Computed values

monoclinic ScOBr [C2/m] / r2SCAN+D3(BJ) / volume: 19.6 Å³ per atom; vs measured: ScOBr (Pmmn): volume 20.36 Å³/atom (293 K, diffraction)
tetragonal BeZnGe₂N₄ [I4̄] / optPBE-vdW / volume: 10.6 Å³ per atom
trigonal Cd₂Al₂Se₅ [P3̄m1], cell parameters taken from Mg₂Al₂Se₅ / PBEsol+D3(BJ) (remark: without LO-TO splitting) / highest Γ-point phonon frequency: 482 cm^-1
orthorhombic TiWSi₂ [Pmn2₁] / GGA-PBEsol / bulk modulus: 190 GPa
orthorhombic Cu₃PS₄ [Pmn2₁], (010)-plane biaxial strain: -1.5% / GGA-PBEsol / E_strain: 3.819 meV atom⁻¹ / mean in-plane stress (negative in compression): -2.450 GPa
monoclinic ordered Mg₀.₄Cd₀.₄Zn₀.₂S [Cm] / GGA-PBEsol / orientationally averaged electronic relative permittivity εr,∞: 5.276 / long-wavelength refractive index n∞ averaged over polarisation directions: 2.297
tetragonal CaNiAuSi₂ [I4̄m2] / GGA-PBEsol / DOS within ~0.2 eV of EF: 0.527 states/eV per atom / VRH shear modulus G: 47.95 GPa / Hill Young's modulus EH: 126.0 GPa / elastic stiffness c11: 176.3 GPa / elastic stiffness c12: 56.87 GPa / elastic stiffness c13: 90.00 GPa
ZrMoRu [I4mm] / r2SCAN meta-GGA / DOS within ~0.2 eV of EF: 0.855 states/eV per atom / average Fermi velocity: 3.489 10⁵ m/s / Drude ħω_p (rms average over x, y and z): 4.559 eV / intraband plasma frequency ωp (E ∥ ab): 4.960 eV / Drude ħω_p (c-axis component): 3.624 eV / orientation-averaged ρλ product: 11.89 10⁻¹⁶ Ω m²